First-principles data

- KNaTl2O2 in Cm, (010) surface, 7.1 Å film: r²SCAN+D3(BJ)-ATM calculated band gap 1.80 eV
- manganese in Cmcm, B_i[0] defect, 24-atom host supercell: DFT-PBEsol largest shift of a host atom 0.409 Å
- HfTi2CrC4 in P-1: PBEsol+DMFT largest lasting moment of a d shell in the paramagnet 0.839 μB, largest instantaneous moment of a d shell 2.053 μB
- La2Pd2Ge in P4/mbm: MACE-MPA-0 (machine-learned potential) formation energy -0.82 eV/atom
- beta-mercury tetraborate, V_B[0] defect (site 2 of 2), 48-atom host supercell: MS0 net spin moment of the cell 3 μB, largest spin moment on one atom 0.627 μB
- PdSe2 in Pa-3: SG4 formation energy -0.30 eV/atom
- SrCaTe4 in P4/nbm: PET-MAD-S 1.6 (machine-learned potential) bulk modulus 36 GPa
- La2Pt3InGe4 in P-4m2, V_Ge[0] defect (site 3 of 3), 30-atom host supercell: DFT-PBEsol density of states within about 0.4 eV of the Fermi level 0.416 states/eV per atom
- Sb2Se2Te in R3m: r²SCAN+D3(BJ) lattice constant a 4.111 Å, lattice constant c 29.56 Å; vs expt.: a = 4.112, c = 29.495 Å (diffraction)
- Ti5CuAl4 in P4/mmm, V_Cu[0] defect, 40-atom host supercell: GAM density of states within about 0.4 eV of the Fermi level 0.982 states/eV per atom
- Au3Cu2, (001) thin film, approximately 13 Å in thickness, {111}-oriented in the parent tetragonal frame, palladium in place of the outermost gold: DFT-PBEsol density of states within about 0.2 eV of the Fermi level 0.323 states/eV per atom
- Sc2MnS4 in C2/m, N_S defect (4-fold site), 1 in every 16 substituted: DFT-PBEsol (remark: doubtful: the moment doesn't fit the electron count, so bands are partly filled on this k-mesh) net spin moment of the cell 0.574 μB, largest spin moment on one atom 3.940 μB
- Zn7S6Te in P1, P_S defect (site 5 of 6), 1 in every 12 substituted: DFT-HSE06 (remark: doubtful) substitution energy 2.47 eV
- CaPtGe (001) surface in P21/c, 10.5 Å thin film: DFT-PBEsol calculated band gap 0.00 eV
- inverse trirutile WV2O6, N_O defect (site 2 of 2), with 8.33% nitrogen: DFT-HSE06 density of states within about 0.4 eV of the Fermi level 0.000 states/eV per atom, net spin moment of the cell 7 μB, largest spin moment on one atom 1.637 μB
- Ag4CuIn in P3m1, (11-20) surface, 4.4 Å film: DFT-r2SCAN mean distance to the nearest neighbour 2.675 Å, distance between the film's outermost nuclei 3.799 Å, shortest distance between two atoms 2.338 Å
- Ag2CuAl4 in R3m, Sn_Al defect (next to 3 Ag, 6 Al and 3 Cu), 1 in every 16 substituted: MACE-MPA-0 (machine-learned potential) substitution energy 0.56 eV
- TaPd2 in Immm, (010) surface, 9.6 Å film: DFT-r2SCAN work function 4.48 eV
- Hg2InSe (010) surface in C2/m, 10.2 Å thin film: DFT-PBEsol mean distance to the nearest neighbour 2.780 Å, distance between the film's outermost nuclei 8.609 Å, shortest distance between two atoms 2.539 Å
- BaNaSF in P4/nmm: DFT-PBEsol volume 21.9 Å³/atom
- NbCoGe (001) surface in Pnma, 10.6 Å thin film: vdW-DF3-opt2 work function 4.29 eV
- IrRhCoNi in R3m, (11-20) surface, 7.9 Å film: HISS calculated band gap 0.00 eV
- TiMnIrSn in F-43m, neutral Sn-on-Mn antisite, 32-atom cell, from the pure elements: DFT-PBEsol (remark: doubtful) formation energy 3.46 eV
- Au12Ge in Im-3: MS-B86bl (remark: doubtful) density of states within about 0.4 eV of the Fermi level 0.364 states/eV per atom